When the (110) surface of Hf3MoRu2 [P4/mmm] (4.5 Å film) is calculated with PBEsol, the surface formation energy is 2.29 J m-2. We ran TM on a neutral Mo-on-S antisite (site 3 of 5) in Mo3S5Se [P3m1] (36-atom cell, from the pure elements) (remark: doubtful: it includes the strain energy of another functional's geometry) and found that its energy of formation is 5.35 eV. When cubic intermetallic La7Zr [Fm-3m] is calculated with r²SCAN, the electronic density of states near the Fermi level (within about 0.4 eV) is 1.481 states/eV per atom. We ran DD-RSH-CAM on the point defect Re_Nb in orthorhombic barium niobium oxide BaNb2O6 [Pbam] (1 in 8) (remark: doubtful: differences from other cells or methods may come from unequal k-meshes, smearings or other settings) and found that its highest spin magnetic moment among all atomic sites is 1.068 μ_B. When Hf2SnSe6 [C2/m] is calculated with HSE06+D3(BJ), the calculated widest band gap in the vicinity of the Fermi level is 0.799 eV and the calculated ε(lowest unoccupied) − ε(highest occupied) is 0.799 eV. We ran HSE06 on the point defect Ge_Ga in tetragonal intermetallic Y2PdGa [P4/mmm] (1 in 8) and found that its substitutional energy is -0.31 eV. When orthorhombic scandium nickel silicide ScNiSi [Imma] is calculated with MS-B86bl, the electronic density of states near the Fermi level (within about 0.4 eV) is 0.626 states/eV per atom. When the neutral point defect Ga_Pd in tetragonal intermetallic MgPd2Ga [P4/mmm] (32-atom cell, from the pure elements) is calculated with vdW-DF-C09 (remark: doubtful: it includes the strain energy of another functional's geometry), the energy of formation is 1.21 eV. We ran r²SCAN+SOC on the tetragonal Br2 Cs1 F2 Rb1(1 1 0) surface [I4mm] (11.8 Å film) and found that its valence band maximum below the vacuum level is 5.91 eV. When the neutral point defect Va_Zn in orthorhombic intermetallic Ca2Cu3Zn [Fmmm] (36-atom cell, from the pure elements) is calculated with BEEF-vdW (remark: doubtful: it includes the strain energy of another functional's geometry), the energy of formation is 0.66 eV. When the point defect P_S (site 7 of 8) in trigonal magnesium zinc sulfide MgZn3S4 [P3m1] (1 in 24) is calculated with PBEsol, the calculated widest band gap in the vicinity of the Fermi level is 1.837 eV and the calculated ε(lowest unoccupied) − ε(highest occupied) is 0.000 eV. As measured, Zn0.75Mg0.25S (alloy, P63mc) has a band gap of 3.95 eV (film, 300 K, optical transmission). We ran r²SCAN-L on triclinic C5 N1 Si5 W1 [P1] (far pair) (remark: doubtful: it includes the strain energy of another functional's geometry) and found that its pair interaction energy (negative = attractive) is -0.088 eV.